formula & symmetry & system & experiment & theory & remark & result \\
\hline
CoNiFeCu & #25 & superlattice, 1/1 stacking & - & PET-OMat-S (machine-learned potential) & - & energy of formation 0.06 eV/atom \\
CuRuAl$_2$ & #123 & superlattice, 2/2 stacking & - & r2SCAN & - & density 6.897 g/cm³; mean distance to the nearest neighbour 2.548 Å; lattice constant a 3.005 Å; lattice constant c 11.66 Å; mean distance from Ru to its 8 nearest neighbours 2.558 Å; mean distance from Cu to its 8 nearest neighbours 2.596 Å \\
PuIr$_3$B$_2$ & #191 & - & - & HSE06 & - & net moment 0.90 μB/atom \\
Cu3Au-type MnNi$_3$ & - & - & - & WC & doubtful: it includes the strain energy of another functional's geometry & energy of formation -0.11 eV/atom \\
Co$_3$Ni$_3$Pt$_2$ & #59 & superlattice, 2/2 stacking & - & PBEsol & - & net moment 0.98 μB/atom \\
AgCuAuI$_2$Br$_2$ & #5 & superlattice, 1/1 stacking & - & MACE-MPA-0 (machine-learned potential) & - & energy of formation -0.32 eV/atom \\
ZrCu & #65 & - & - & LDA & doubtful: it includes the strain energy of another functional's geometry & energy of formation -0.12 eV/atom \\
Pd$_2$CuNiIn$_4$Bi$_2$ & #156 & superlattice, 2/2 stacking & - & MS2 & - & density of states within about 0.4 eV of the Fermi level 0.450 states/eV per atom \\
LaCePt$_8$ & #123 & superlattice, 1/1 stacking & - & r2SCAN & - & density 16.23 g/cm³; mean distance to the nearest neighbour 2.656 Å; lattice constant a 6.445 Å; lattice constant c 4.530 Å; mean distance from La to its 8 nearest neighbours 2.988 Å; mean distance from Ce to its 8 nearest neighbours 2.970 Å \\
BaMg2AuCd & I4mm & - & - & HSE06 & - & volume 27.8 Å³/atom \\
Sc$_2$HfTl & #123 & - & - & HSE06 & - & density of states within about 0.4 eV of the Fermi level 0.775 states/eV per atom; highest zone-centre vibration of the computed cell 199.2 cm⁻¹ \\
CuAl2-type Mo$_2$B & - & - & - & BLYP & - & density of states within about 0.4 eV of the Fermi level 0.666 states/eV per atom \\
ZrTiTe2 & P-6m2 & 2 + 2 superlattice & - & PET-MAD-S 1.6 (machine-learned potential) & - & volume 22.9 Å³/atom \\
MnCo$_3$Al$_2$Ga$_2$ & #99 & superlattice, 2/2 stacking & - & LDA & - & energy of formation -0.42 eV/atom \\
Mn$_2$Ga$_2$Se$_5$ & - & sheet & - & r2SCAN & not the ground state & ionization energy 4.11 eV \\
CrRuFeGa & #216 & - & - & PBEsol & - & density of states within about 0.4 eV of the Fermi level 0.870 states/eV per atom; spin polarisation near the Fermi level 71.68 %; largest spin moment on one atom 1.241 μB \\
NbMoSe$_4$ & #160 & superlattice, 1/1 stacking & - & PBEsol+DMFT & - & largest lasting moment of a d shell in the paramagnet 0.246 μB; largest instantaneous moment of a d shell 1.768 μB; mass enhancement of the quasiparticles 1.153 \\
Sc3TiPt2 & P4/mmm & - & - & TM & - & density of states within about 0.4 eV of the Fermi level 0.930 states/eV per atom \\
Pt$_{10}$CdIn & #65 & superlattice, 2/2 stacking & - & r2SCAN & - & mean distance from Cd to its 12 nearest neighbours 2.830 Å \\
Ta$_2$WTi & #123 & - & - & EAM (force field) & - & shear modulus (Hill average) 74.10 GPa; Young's modulus (Hill average) 196.1 GPa; elastic constant C11 251.3 GPa; elastic constant C12 150.5 GPa; elastic constant C13 155.9 GPa; elastic constant C33 236.1 GPa \\
Ti$_4$GeBCP & #187 & superlattice, 2/2 stacking & - & PET-OMat-S (machine-learned potential) & - & bulk modulus 150 GPa \\
VZnAlGa & #119 & superlattice, 1/1 stacking & - & PBEsol & - & energy of formation -0.16 eV/atom \\
SrNiCuAu & #6 & superlattice, 1/1 stacking & - & vdW-DF-cx & doubtful: the average over energy may be far from the value at the Fermi level itself, and can even change the other way & density of states within about 0.4 eV of the Fermi level 0.559 states/eV per atom \\
MnCu4ZnGa2 & P4/mmm & - & - & PBEsol & - & lattice constant a 3.795 Å; lattice constant c 6.954 Å; density 8.519 g/cm³; mean distance to the nearest neighbour 2.567 Å; mean distance from Ga to its 12 nearest neighbours 2.610 Å \\
TiGeO$_4$ & #141 & - & - & MS2 & doubtful & hole mass (harmonic mean over directions) 1.378 m_e \\
ordered Ta$_{0.5}$Nb$_{0.5}$VCr & #115 & superlattice, 2/2 stacking & - & PBEsol & - & energy of formation -0.13 eV/atom \\
ZrNiAuAl & #164 & - & - & PET-OMat-S (machine-learned potential) & - & energy of formation -0.61 eV/atom \\
YSiGe & #191 & superlattice, 4/4 stacking & - & r2SCAN & - & density 5.141 g/cm³; mean distance to the nearest neighbour 2.681 Å; lattice constant a 4.258 Å; lattice constant c 31.20 Å; mean distance from Si to its 3 nearest neighbours 2.458 Å; mean distance from Ge to its 3 nearest neighbours 2.458 Å \\
Ti$_2$Cd & #139 & - & - & r2SCAN+rVV10 & doubtful: it includes the strain energy of another functional's geometry & energy of formation -0.10 eV/atom \\
InGa$_3$PNAs$_2$ & #6 & superlattice, 2/2 stacking & - & PBEsol & - & energy of formation -0.16 eV/atom \\
CsZnP & #194 & - & - & PET-OMAD-S (machine-learned potential) & - & shear modulus (Hill average) 25.62 GPa; Young's modulus (Hill average) 62.47 GPa; elastic constant C11 97.12 GPa; elastic constant C12 25.50 GPa; elastic constant C13 11.43 GPa; elastic constant C33 57.68 GPa \\
Mn$_2$CoIn & #216 & - & saturation moment per atom 0.475 μB (polycrystal, 5 K, SQUID) & r2SCAN & not the ground state & net moment 2.08 μB/atom \\